Simulation summary

crystal	symmetry	experiment	functional	result
K$_3$Na$_3$PuI$_8$	R-3m	-	r2SCAN+U	volume magnetization μ$_{0M}$ 0.11 T
Cu$_2$CdGeSe$_4$	Pc	Cu2CdGeSe4 (I-42m): band gap 1.29 eV (300 K); Cu2CdGeSe4 (I-42m): band gap 1.14 eV (powder, external quantum efficiency edge)	HSE06	calculated direct band gap 0.91 eV; calculated band gap with SOC 0.84 eV; calculated lowest direct bandgap including spin-orbit interaction 0.84 eV